Calculated properties

| Formula | Space group | System | lab value | Method | Remark | Result |
|---|---|---|---|---|---|---|
| Li2O | Fm-3m | +2.4% biaxial strain in the (110) plane, other dimensions held | unstrained Li2O (antifluorite, Fm-3m): highest zone-centre phonon = 520 cm⁻¹ (powder, Raman spectroscopy) | AM05 | without LO-TO splitting | top optical phonon 509 cm-1 |
| Cd₂HgZnS₄ | #156 | - | - | BLYP | - | volume 26 Å³/atom |
| CaPbSeO₆ | #149 | - | - | SevenNet-0 (machine-learned potential) | without LO-TO splitting | top optical phonon 599 cm-1 |
| CsNaMg2As2 | P4mm | - | - | DFT-r2SCAN | - | hole mass (harmonic mean over directions) 0.633 m_e |
| TaRh | #51 | - | - | PET-OMAD-S (machine-learned potential) | - | energy of formation -0.5 eV/atom |
| AlRuPdIn | #216 | - | - | DFT-r2SCAN | without LO-TO splitting | top optical phonon 245 cm-1 |
| Ba₂BeN₂ | #139 | - | - | DFT-HSE06 | - | volume 20 Å³/atom |
| Ti₄GaO₂S | #187 | - | - | DFT (LDA) | - | volume 12 Å³/atom |
| Ag₂BiGaSe₄ | #82 | on the lattice of Ag2InGaSe4 | - | DFT-HSE06 | - | mean distance to the nearest neighbour 2.492 Å; mean distance from the Bi site to its 4 nearest neighbours 2.781 Å |
| CuBiW2O8 | P1 | +1% biaxial strain in the (001) plane, other dimensions held | - | DFT-r2SCAN | - | energy relative to the unstrained cell 2.251 meV/atom; mean in-plane stress, positive in tension 2.655 GPa |
| TiSi₃C₄ | #156 | +0.8% uniaxial strain along [1-100] | - | M08-HX | - | calculated band gap 3.8 eV |
| SnSi₉ | #82 | - | - | DFT (LDA) | doubtful | mean electron mass 0.25 m_e |
| PdAgNiSn₂ | #156 | - | - | DFT-HSE06 | - | density of states within about 0.2 eV of the Fermi level 0.249 states/eV per atom |
| InAlBP₃ | #31 | - | - | r2SCAN+D3(BJ)-ATM | - | energy of formation -0.3 eV/atom |
| Rb₃TeF | #221 | +1% biaxial strain in the (001) plane | - | DFT-HSE06 | - | volume 35 Å³/atom |
| Ir₂PdIn₂Ga | #107 | - | - | AM05 | - | density of states within about 0.4 eV of the Fermi level 0.284 states/eV per atom |
| CrIrTe | Cmcm | - | - | DFT-PBEsol | - | density of states within about 0.2 eV of the Fermi level 0.403 states/eV per atom |
| K₂AuI | #225 | - | - | DFT-HSE06 | - | volume 37 Å³/atom |
| T′-phase La₂CuO₄ | - | - | - | r2SCAN+rVV10 | - | calculated band gap 0.0 eV |
| Ta₄CuPtAl₄ | #38 | - | - | DFT-PBEsol | - | lowest optical phonon at the zone centre (negative if imaginary) 83.77 cm⁻¹ |
| Na₂CuNbS₄ | #121 | - | - | DFT-HSE06 | - | lowest optical phonon at the zone centre (negative if imaginary) 63.37 cm⁻¹ |
| BSeF | #38 | - | - | rVV10 | - | hole mass (harmonic mean over directions) 0.703 m_e; shear modulus (Hill average) 9.89 GPa; Young's modulus (Hill average) 25.48 GPa; Poisson's ratio (Hill average) 0.288 |
| InAlP₂ | #115 | -3% biaxial strain in the (100) plane | In0.5Al0.5P (zincblende random alloy, F-43m): smallest direct gap = 2.6 eV (film, low-temperature optical absorption) | r2SCANh | - | calculated band gap 1.8 eV |
| Hg₂BC₂ | #139 | - | - | HSE12 | - | lowest optical phonon at the zone centre (negative if imaginary) 49.56 cm⁻¹ |